Computed values

With optB88-vdW, we obtain for Mn2Fe2Co [Cm] (+1.2% biaxial strain in the (001) plane) (remark: doubtful) a density of states N(E) averaged over approximately EF ± 0.2 eV of 1.511 states/eV per atom, a spin polarization ratio near the Fermi energy of -10.49 % and a highest spin magnetic moment among all atomic sites of 1.126 μ_B.
Calculations on L1₁-ordered CuPt (+0.5% biaxial strain in the (0001) plane) with DFT-PBEsol (remark: doubtful) yield a density of states N(E) averaged over approximately EF ± 0.2 eV of 0.433 states/eV per atom.
Calculations on RuCuAl2 [Cmme] (+2.4% uniaxial strain along [100]) with DFT-PBE yield a density of states N(E) averaged over approximately EF ± 0.2 eV of 0.518 states/eV per atom.
Calculations on Mn2SnW [Fm-3m, no. 225] (+1.2% biaxial strain in the (001) plane) with DFT-PBE (remark: doubtful) yield a density of states N(E) averaged over approximately EF ± 0.2 eV of 0.319 states/eV per atom.
With DFT-PBE, we obtain for A15 GaMo3 [Pm-3n, no. 223] a density of states N(E) averaged over approximately EF ± 0.2 eV of 0.461 states/eV per atom.
With MS2, we obtain for SnMoSe4 [P3m1] (remark: doubtful) a density of states N(E) averaged over approximately EF ± 0.2 eV of 0.257 states/eV per atom.
With rSCAN, we obtain for ordered Ta0.5Nb0.5P [Pmm2, no. 25] a density of states N(E) averaged over approximately EF ± 0.2 eV of 0.097 states/eV per atom.
Calculations on Cr3GaO [Pm-3m] (on the lattice of Cr3GaN) with DFT-PBE yield a density of states N(E) averaged over approximately EF ± 0.2 eV of 0.988 states/eV per atom, a spin polarization ratio near the Fermi energy of 20.36 % and a highest spin magnetic moment among all atomic sites of 0.090 μ_B.
Calculations on MoReSe4 [P-6m2, no. 187] (at 3 GPa) with DFT-PBE yield a density of states N(E) averaged over approximately EF ± 0.2 eV of 0.527 states/eV per atom.
Calculations on ordered In0.75Al0.25P0.75As0.25 [Amm2, no. 38] (at 3 GPa) with DFT (r2SCAN) yield a density of states N(E) averaged over approximately EF ± 0.2 eV of 0.461 states/eV per atom.
Calculations on hafnium ditelluride [P-3m1, no. 164] with rev-vdW-DF2 yield a density of states N(E) averaged over approximately EF ± 0.2 eV of 0.278 states/eV per atom and a Fermi-surface average of vF of 4.637 10⁵ m/s.
With DFT-PBE, we obtain for CoFe6 [C2/m, no. 12] a density of states N(E) averaged over approximately EF ± 0.2 eV of 0.750 states/eV per atom, a spin polarization ratio near the Fermi energy of 22.84 % and a highest spin magnetic moment among all atomic sites of 2.472 μ_B.
Calculations on In2PSb [P3m1] (+1% biaxial strain in the (0001) plane) with PBEsol+D3(BJ) yield a density of states N(E) averaged over approximately EF ± 0.2 eV of 0.052 states/eV per atom.
Calculations on ordered Sn0.25Si0.75 [P3m1, no. 156] (on the lattice of GeSi3) with DFT-PBEsol yield a density of states N(E) averaged over approximately EF ± 0.2 eV of 0.127 states/eV per atom.
Calculations on L10 iron palladium with WC yield a density of states N(E) averaged over approximately EF ± 0.2 eV of 0.637 states/eV per atom, a Fermi-surface average of vF of 4.839 10⁵ m/s, a spin polarization ratio near the Fermi energy of -56.12 % and a highest spin magnetic moment among all atomic sites of 2.934 μ_B. Experimentally, FePd (P4/mmm) has an ordered moment of 3.01 μB (for Fe, extrapolated from room temperature to 0 K, by neutron diffraction).
Calculations on HfO6RuSr2 [C2/m, no. 12] with DFT (LDA) yield a density of states N(E) averaged over approximately EF ± 0.2 eV of 0.297 states/eV per atom, a spin polarization ratio near the Fermi energy of -86.42 % and a highest spin magnetic moment among all atomic sites of 1.240 μ_B.